Formula; Symmetry; Case; Functional; Remark; Result; measured
BaSnO2; P4mm; -2.25% biaxial strain in the (001) plane; DFT-PBE; -; calculated smallest direct gap 1.593 eV; -
Ga5AlP6; Pm; -; PET-OMat-S (machine-learned potential); -; volume per atom 20.9 A^3/atom; -
Mn8Hg4B; Fd-3m, #227; -; DFT-PBE; -; magnetization M 2.40 Bohr magnetons per atom; -
TiC; Fm-3m; on the lattice of TiN; DFT-PBEsol; -; "density of electronic states g(E) within roughly 0.2 eV on either side of the Fermi level 0.144 states/eV per atom; polycrystalline shear modulus in the Voigt-Reuss-Hill approximation 217.8 GPa; Hill Young's modulus EH 538.1 GPa; elastic tensor component C11 715.0 GPa; elastic tensor component C12 150.7 GPa; elastic tensor component C44 183.0 GPa"; "unstrained TiC (Fm-3m): shear modulus = 193.1 GPa, C12 = 110 GPa (single crystal), C44 = 175 GPa; unstrained TiC (cubic, Fm-3m): C11 = 500 GPa (single crystal, 298 K); unstrained TiC (fcc, Fm-3m): Young's modulus = 451 GPa"
BaFe2PbO6; P4/mmm, #123; -; DFT (r2SCAN); doubtful: it includes the strain energy of another functional's geometry; formation energy per atom -1.80 eV atom⁻¹; -
Na3CaLuSe4; P-43m; -; DFT-PBEsol; -; static dielectric constant κ 7.5; -
MgZn3Cd2O6; Cm; -1% biaxial strain in the (100) plane; SevenNet-l3i5 (machine-learned potential); -; volume per atom 13.7 A^3/atom; -
zinc-blende ScN; -; -; DFT-PBE; -; compression modulus 140 GPa; ScN (Fm-3m): bulk modulus = 221 GPa (powder, synchrotron XRD in a diamond anvil cell to 53.9 GPa)
SnMoS4; P-6m2, #187; at 0.5 gigapascals; r2SCAN+D3(BJ)-ATM; -; volume per atom 20.0 A^3/atom; -
FeSi-type CoSi; -; shear strain of +1.5% between the [001] and [110] directions; MACE-MPA-0+D3(BJ) (machine-learned potential); -; "total energy per atom referenced to zero strain 1.094 meV/atom; tangential stress 2.236 GPa"; -
Sc2Ge3Te6; R3m, #160; -; rev-vdW-DF2; -; "length of lattice vector a 4.087 Å; c 64.97 Å; mass density 5.691 g/cc; mean nearest-neighbor separation 2.838 Å"; -
ScInN2; R-3m, #166; -; DFT-PBEsol; -; "length of lattice vector a 3.249 Å; c 15.55 Å; mass density 6.582 g/cc; mean nearest-neighbor separation 2.261 Å; distance from nitrogen to the closest atom in its first coordination shell 2.241 Å; longest center-to-vertex distance in the N coordination polyhedron 2.319 Å"; -
GeSi13; R3m, #160; ε = -3% along [1-100], all other strain components zero; DFT-PBEsol; doubtful: the gap is so narrow that the bands may be crossed or inverted; calculated smallest direct gap 1.318 eV; -
Mg3Zn5O8; P3m1; +2% uniaxial strain along [1-100]; rigid-ion Morse (force field); -; volume per atom 11.8 A^3/atom; -
BeZn3Te4; Cc, #9; -; HSE06@PBE; -; calculated band gap Eg 2.44 eV; -
Ti2InN MAX phase; -; at 12 gigapascals; DFT-PBEsol; -; volume per atom 13.1 A^3/atom; -
Mn2BiCl; P3m1, #156; at 3 gigapascals; DFT-PBE; doubtful: differences from other cells or methods may come from unequal k-meshes, smearings or other settings; largest local magnetic moment (spin contribution) 3.993 μ_B; -
ZrPtS4; P2/m, #10; -; optB88-vdW; -; me* 0.43 mₑ; -
Sb4Ga2Se6Te3; -; freestanding sheet, strained +1% along both in-plane axes; DFT-PBE; doubtful; CBM depth below vacuum 4.50 eV; -
CdZnSSe; Pmm2, #25; -; Stillinger-Weber (force field); -; compression modulus 69 GPa; -
AgPd2AuIn2; P3m1, #156; +0.8% (11-20) biaxial strain; PET-OMAD-S (machine-learned potential); -; "total energy per atom referenced to zero strain 1.194 meV/atom; mean biaxial stress (tension positive) 1.371 GPa"; -
CuBiCl4; C2/m, #12; -; r2SCAN+D3(BJ); -; calculated smallest direct gap 0.862 eV; -
CdZn2S3; P3m1; -; HSE06@PBE; -; calculated band gap Eg 2.66 eV; -
CaWO4; I4_1/amd, #141; -; PET-MAD-S 1.6 (machine-learned potential); -; volume per atom 15.1 A^3/atom; CaWO4 (I41/a): volume = 13.04 Å³/atom (298 K, diffraction)
double perovskite Ba2ZnMoO6; -; -; DFT-PBE; -; formation energy per atom -2.34 eV atom⁻¹; -
HfTaNb2C4; P-6m2, #187; -2.25% uniaxial strain parallel to [0001]; DFT-PBE; -; "density of electronic states g(E) within roughly 0.2 eV on either side of the Fermi level 0.314 states/eV per atom; total energy per atom referenced to zero strain 12.78 meV/atom; tension-positive uniaxial stress -13.80 GPa"; -
Tl3NbSe4; I-43m, #217; +2% (110) biaxial strain; DFT-PBE; -; volume per atom 33.0 A^3/atom; -
rutile SnO2; -; -; GW (G0W0@LDA); -; calculated smallest direct gap 2.728 eV; band gap = 3.8 eV (rutile, powder, UV-vis-NIR diffuse reflectance)
KLaHf2Se6; P4/mmm, #123; -; DFT-PBEsol; -; volume per atom 27.0 A^3/atom; -
La2ScTiO6; P4/mmm; -; LAK; doubtful; magnetization M 0.09 Bohr magnetons per atom; -
FeNi; P-6m2, #187; -; DFT-PBE; -; volume per atom 11.4 A^3/atom; FeNi (P4/mmm): volume = 11.49 Å³/atom (diffraction)
Sn2Si3C4Ge; R3m, #160; -0.5% (0001) biaxial strain; DFT-PBEsol; -; "length of lattice vector a 3.400 Å; c 42.78 Å; mass density 5.146 g/cc; mean nearest-neighbor separation 1.992 Å; distance from germanium to the closest atom in its first coordination shell 2.256 Å; longest center-to-vertex distance in the Ge coordination polyhedron 2.256 Å"; -